Simulation summary

La2AuSi2 (C2/m) / PET-OMAD-S (machine-learned potential) / average volume per atom 23 Å3/atom
BeZnGe2N4 (Ama2) / r²SCAN / average volume per atom 10 Å3/atom
Hf6In2N (Fm-3m) / SCAN / average volume per atom 19 Å3/atom
Sc2RhGa3 (P63/mmc) / PET-OMat-S (machine-learned potential) / average volume per atom 17 Å3/atom
MgBeSi2P4 (I-4) / r2SCAN-L / average volume per atom 19 Å3/atom
Ga2Al6As6BiSb (Cm) / GGA-PBEsol / average volume per atom 25 Å3/atom
Fe5Pt3PdNi (P4mm) / SevenNet-l3i5 (machine-learned potential) / average volume per atom 14 Å3/atom
Mn3Ga4 (R-3m) / r²SCAN / average volume per atom 15 Å3/atom
Li2NbF6 (P-31m) / SevenNet-0 (machine-learned potential) / average volume per atom 11 Å3/atom; vs measured: volume 10.95 Å³/atom (diffraction)
Zr2SiGeO8 (I-4m2) / SOGGA / average volume per atom 11 Å3/atom
MgTi2Ga2 (P4/mbm) / GGA-PBEsol / average volume per atom 17 Å3/atom
Pb3SnSe4 (P4/mmm) / HSE06 / average volume per atom 29 Å3/atom
BaIrO3 (P63mc) / GGA-PBEsol / average volume per atom 15 Å3/atom; vs measured: BaIrO3 (Pm-3m): volume 13.79 Å³/atom (diffraction)
CuIrPt2Ni4Al8 (C2/m) / PET-OMat-S (machine-learned potential) / average volume per atom 13 Å3/atom
BaSrNi2O6 (P-6m2) / TM / average volume per atom 12 Å3/atom
IrPdSi2 (Pmc21) / r2SCAN+SOC / average volume per atom 15 Å3/atom